PET-OMAD-S+D3(BJ) (machine-learned potential) run on zinc-blende gallium nitride (110) surface (#216), 4.8 Å film finished: surface energy σ = 2.3 J/m²
PET-OMat-S (machine-learned potential) run on L12 Pd3Au finished: cell volume per atom = 16 Å3/atom
DFT-PBEsol run on rutile vanadium dioxide finished: density of states N(E) averaged over approximately EF ± 0.4 eV = 0.537 states/eV per atom, degree of spin polarisation around EF = 71.34 %, maximum atom-resolved spin moment = 1.016 μB
MS2 run on Si2CGe (#31) finished: density of states N(E) averaged over approximately EF ± 0.4 eV = 0.112 states/eV per atom
MACE-MPA-0 (machine-learned potential) run on NiRuSi4 (101) surface (#123), 9.6 Å film finished: surface energy σ = 1.2 J/m²
DFT-PBEsol run on SnSi2Ge3 (#1), Al_Si (site 4 of 4), 1 in 12 finished: lattice parameter along the a axis = 4.036 Å, unit-cell parameter b = 8.135 Å, lattice constant c = 9.086 Å, average nearest-neighbor distance at the 4-coordinate dopant site = 2.497 Å, ΔV/V (per-atom volumes) = 0.301 %
DFT-PBE run on indium monotelluride-II (110) surface, 15.6 Å film finished: average nearest-neighbor distance ⟨dNN⟩ = 3.077 Å, extent of the slab's atomic coordinates along the surface normal = 13.33 Å, shortest interatomic contact = 3.018 Å
r2SCAN+D3(BJ) run on W2SSe3 (#12), two-dimensional crystal, 2 layers finished: ionization energy = 5.4 eV
DFT-r2SCAN run on aluminum (Al), (110) facet, 11.4 Å film finished: E_vac − EF = 4.2 eV; vs experiment: work function = 4.3 eV (fcc, (110) face, ultraviolet photoemission)
DFT (LDA) run on Sn5Ge3Si2 (Cm), Al substituting for Sn (next to 4 Sn), 1 in 15 finished: density of states N(E) averaged over approximately EF ± 0.4 eV = 0.110 states/eV per atom
DFT-PBE run on Hf12As2S19Se3 (#146), middle pair (remark: doubtful: it includes the strain energy of another functional's geometry) finished: E(pair) − E(isolated defects) = -0.225 eV
DFT-PBEsol run on orthorhombic cadmium stannate finished: lattice parameter along the a axis = 5.589 Å, unit-cell parameter b = 9.953 Å, lattice constant c = 3.207 Å, calculated density = 7.587 g/cm3, average nearest-neighbor distance ⟨dNN⟩ = 2.136 Å, average distance from Sn to its 6 nearest neighbors = 2.097 Å; vs experiment: a = 5.546, b = 9.888, c = 3.193 Å (diffraction, on the paper's own axes)
PET-OMAD-S (machine-learned potential) run on W7Ti (#65) finished: cell volume per atom = 16 Å3/atom
DFT-PBE run on Al2YSc3N6 (#5) finished: cell volume per atom = 11 Å3/atom
r2SCAN+rVV10 run on MoHfN2O2 (001) surface (#12), 13.0 Å film (remark: doubtful: it includes the strain energy of another functional's geometry) finished: surface energy σ = 0.8 J/m²
PBEsol+D3 run on rhombohedral lanthanum gallate (11-20) surface, 11.1 Å film finished: conduction band minimum below the vacuum level = 3.5 eV